Calculated properties

Calculations on a Se dopant on a F site (2-fold site) in PdAgF4 in C2/c, #15 (1 in 16) with r2SCAN yield an a-axis lattice constant of 7.212 Å, a cell parameter along the b axis of 10.99 Å, a unit cell dimension c of 5.686 Å, a mean distance between the dopant and its 2 nearest neighbours of 2.369 Å and a relative change in mean atomic volume of 7.921 %.

Calculations on BaAg2Al in P63/mmc, #194 with r2SCAN yield an a-axis lattice constant of 4.630 Å and a unit cell dimension c of 11.59 Å.

Calculations on O substituting for N (site 5 of 8) in Hf3Zr2V3N8 in R3m (12.5% O) with PBEsol yield an a-axis lattice constant of 3.133 Å, a unit cell dimension c of 59.69 Å, a mean distance between the dopant and its 6 nearest neighbours of 2.318 Å and a relative change in mean atomic volume of 1.300 %.

Calculations on a Ni dopant on a Cu site in CaCuSn in P4/nmm, #129 (1 in 8) with r2SCAN yield an a-axis lattice constant of 4.486 Å, a unit cell dimension c of 6.890 Å, a mean distance between the dopant and its 4 nearest neighbours of 2.602 Å and a relative change in mean atomic volume of -0.424 %.

With r2SCAN, we obtain for a Zn dopant on a Ga site (next to 4 Cu, 9 Ga and 1 Sc) in ScCu5Ga7 in Cm, #8 (1 in 14) an a-axis lattice constant of 9.868 Å, a cell parameter along the b axis of 8.567 Å, a unit cell dimension c of 5.126 Å, a mean distance between the dopant and its 14 nearest neighbours of 2.849 Å and a relative change in mean atomic volume of -0.617 %.

With r2SCAN, we obtain for Zr substituting for Sc in LaScNi4 in F-43m (1 in 4) an a-axis lattice constant of 7.097 Å, a mean distance between the dopant and its 16 nearest neighbours of 2.967 Å and a relative change in mean atomic volume of 0.283 %.

With r2SCAN, we obtain for Ga3Al3PAs5 in P1 an a-axis lattice constant of 3.987 Å, a cell parameter along the b axis of 6.907 Å and a unit cell dimension c of 10.54 Å.

Calculations on PdAg3 in P63/mmc with r2SCAN yield an a-axis lattice constant of 5.724 Å and a unit cell dimension c of 4.687 Å.

Calculations on a Co dopant on a Pd site in NbPdSi in Pnma, #62 (1 in 8) with r2SCAN yield an a-axis lattice constant of 6.427 Å, a cell parameter along the b axis of 3.746 Å, a unit cell dimension c of 7.389 Å, a mean distance between the dopant and its 4 nearest neighbours of 2.350 Å and a relative change in mean atomic volume of -1.547 %.

In experiments on K2HOBr (P21/m), a = 6.724, b = 4.272, c = 8.442 Å (single crystal, single-crystal X-ray diffraction, on the paper's own axes). Calculations on K2HOBr in P21/m, #11 with HSE06 yield an a-axis lattice constant of 6.819 Å, a cell parameter along the b axis of 4.263 Å, a unit cell dimension c of 8.546 Å, a calculated density of 2.463 g cm⁻³, a nearest-neighbor distance averaged over all atoms of 2.069 Å and a conventional-cell β of 108.1 deg.

With r2SCAN, we obtain for ScCu9In2 in C2/m, #12 an a-axis lattice constant of 8.536 Å, a cell parameter along the b axis of 4.928 Å and a unit cell dimension c of 8.519 Å.

With r2SCAN, we obtain for a vanadium dopant on a W site in a sheet of WOF3 (1 in 4) an a-axis lattice constant of 5.478 Å, a cell parameter along the b axis of 5.499 Å, a thickness between the outermost atoms of 3.639 Å, a mean distance between the dopant and its 6 nearest neighbours of 1.907 Å and a change in the in-plane area per atom of -1.315 %.